DFT results

GFN1-xTB (tight binding) run on cubic gallium phosphide finished: V/N = 23 Å^3/atom [observed: volume 20.24 Å³/atom (diffraction)]
DFT-PBE run on Sc4Mn4Si7 (Fmmm) finished: V/N = 15 Å^3/atom
DFT-PBE run on tetragonal Ag1 Al2 Mn1 (P4/mmm) finished: V/N = 15 Å^3/atom
DFT-r2SCAN run on monoclinic Mg1 O4 Zn3 (Cc) finished: V/N = 12 Å^3/atom